Crystal, Symmetry, Theory, Result, experiment
alpha-GaAgO2, -, HSE06, computed smallest direct gap 3.423 eV, GaAgO2 (Pna21): band gap 2.19 eV (powder)
hafnium germanate (HfGeO4), "C2/m, monoclinic", GW (G0W0 from HSE06), computed band gap 6.27 eV, -